DFT results

MoSeTe (P-6m2) (under -2.4% of biaxial strain in the (0001) plane) was studied in rev-vdW-DF2, where its theoretical widest DOS gap near the Fermi level EF equals 0.348 eV and its theoretical energy of the lowest unoccupied state relative to the highest occupied state equals 0.348 eV.
Within HSE, Ge2Si5 (Imma, No. 74) is found to have a theoretical widest DOS gap near the Fermi level EF of 0.889 eV and a theoretical energy of the lowest unoccupied state relative to the highest occupied state of 0.889 eV.
Sb substituting for Ge in rutile GeO2 (P42/mnm) (1 in 8) was studied in GGA-PBE, where its theoretical widest DOS gap near the Fermi level EF equals 0.937 eV and its theoretical energy of the lowest unoccupied state relative to the highest occupied state equals 0.000 eV. Experiment gives undoped GeO2 (rutile, P42/mnm) a band gap of 4.68 eV (10 K, optical absorption).
GaAl2Sb2As (Cm, No. 8) was studied in TPSS (remark: doubtful), where its theoretical widest DOS gap near the Fermi level EF equals 0.699 eV and its theoretical energy of the lowest unoccupied state relative to the highest occupied state equals 0.699 eV.
A neutral V_Cd center (site 2 of 2) in ordered Mg0.25Cd0.5Zn0.25O (Pm, No. 6) (cell size N_atoms = 32) was studied in GGA-PBEsol, where its theoretical widest DOS gap near the Fermi level EF equals 0.751 eV and its theoretical energy of the lowest unoccupied state relative to the highest occupied state equals 0.000 eV.
An In_Pb center (site 1 of 2) in ordered PbW0.5Mo0.5O4 (C2, No. 5) (site fraction 1/4) was studied in GGA-PBE, where its theoretical widest DOS gap near the Fermi level EF equals 1.363 eV and its theoretical energy of the lowest unoccupied state relative to the highest occupied state equals 0.185 eV.
ordered Sn0.5Ge1.5SiN4 (Pm, No. 6) was studied in GGA-PBEsol, where its theoretical widest DOS gap near the Fermi level EF equals 2.187 eV and its theoretical energy of the lowest unoccupied state relative to the highest occupied state equals 2.187 eV.
A Sc_Zr center in ZrSiC2 (P6_3mc, No. 186) (+1% biaxial strain in the (0001) plane (indexed on the ordered cell), 25% Sc doping) was studied in GGA-PBE, where its theoretical widest DOS gap near the Fermi level EF equals 0.717 eV and its theoretical energy of the lowest unoccupied state relative to the highest occupied state equals 0.000 eV.
Within LDA, a P_S center in ZnS (Imm2, No. 44) (+0.75% equibiaxial strain parallel to (110), P doping level 25%) is found to have a theoretical widest DOS gap near the Fermi level EF of 1.836 eV and a theoretical energy of the lowest unoccupied state relative to the highest occupied state of 0.000 eV. In the lab, undoped ZnS (phase not stated) shows a band gap of 3.66 eV (direct, bulk).
Within GFN1-xTB (tight binding), Cr substituting for Mo (site 1 of 3) in WMo3S4Se4 (P3m1) (1 in 9) (remark: doubtful: it relaxed to a cell whose proportions differ from the given one's by over 8%) is found to have a theoretical widest DOS gap near the Fermi level EF of 0.454 eV and a theoretical energy of the lowest unoccupied state relative to the highest occupied state of 0.454 eV.
ordered Ga0.5Al0.5N (P3m1, No. 156) ((0001) biaxial strain, ε∥ = +0.5%) was studied in r²SCAN, where its theoretical widest DOS gap near the Fermi level EF equals 3.385 eV and its theoretical energy of the lowest unoccupied state relative to the highest occupied state equals 3.385 eV.
half-Heusler TiPtGe was studied in LAK, where its theoretical widest DOS gap near the Fermi level EF equals 1.144 eV and its theoretical energy of the lowest unoccupied state relative to the highest occupied state equals 1.144 eV.
A Fe_W center (next to 6 S) in a sheet of W2MoS4Se2 (16.7% Fe-doped) was studied in AM05 (remark: doubtful), where its theoretical widest DOS gap near the Fermi level EF equals 0.434 eV.
ordered Ge1.5Si1.5N4 (P-6, No. 174) was studied in WC, where its theoretical widest DOS gap near the Fermi level EF equals 2.975 eV and its theoretical energy of the lowest unoccupied state relative to the highest occupied state equals 2.975 eV.
Within B3LYP, a neutral V_In center in InYAl2N4 (P3m1, No. 156) (cell size N_atoms = 32) (remark: doubtful) is found to have a theoretical widest DOS gap near the Fermi level EF of 1.371 eV.
BaTiO3 (Amm2, No. 38) was studied in PBE+U, where its theoretical widest DOS gap near the Fermi level EF equals 2.600 eV and its theoretical energy of the lowest unoccupied state relative to the highest occupied state equals 2.600 eV. As measured, BaTiO3 (tetragonal, P4mm) has a band gap of 3.2 eV (approximate).